scrutinyite (lead(IV) oxide), [001]–[100] shear strain: +2.4% by HSE06 → calculated smallest direct gap 0.366 eV, strain energy per atom 1.412 meV atom⁻¹, τ_shear 1.403 GPa
rhombohedral Ba2LaTaS6 (R-3) by HSE06 → calculated smallest direct gap 1.994 eV
inverse Heusler Fe2CoSi (F-43m), (001) in-plane biaxial strain of +1.5% by HISS (remark: doubtful: the run may have ended in a false, metastable or unconverged electronic or spin state) → net magnetization 1.79 Bohr magnetons per atom [measured: unstrained Fe2CoSi (F-43m): saturation moment per atom = 1.3 μB (polycrystal, 1.8 K, SQUID magnetometry)]
L12 FePd3 (Pm-3m), at 2.5 GPa by r²SCAN+SOC → net magnetization 1.10 Bohr magnetons per atom [measured: FePd3 (Cu3Au type, Pm-3m) at ambient pressure: saturation moment per atom = 1.09 μB (0 K, ordered state)]
orthorhombic BaCdPt2In (F222) by AM05 → formation energy per atom -0.55 eV per atom
trigonal In2GaP3 (P3m1), -2.25% biaxial strain in (0001), no Poisson relaxation by PBEsol → strain energy per atom 13.55 meV atom⁻¹, average of the two in-plane principal stresses (tension taken as positive) -4.207 GPa
hexagonal ZrRu3Si2 (P6/mmm) by PBEsol (remark: without LO-TO splitting) → highest phonon wavenumber at q = 0 (without LO–TO splitting) 489 cm-1
IrCuAl2 (Fm-3m) by PET-OMat-S (machine-learned potential) → formation energy per atom -0.59 eV per atom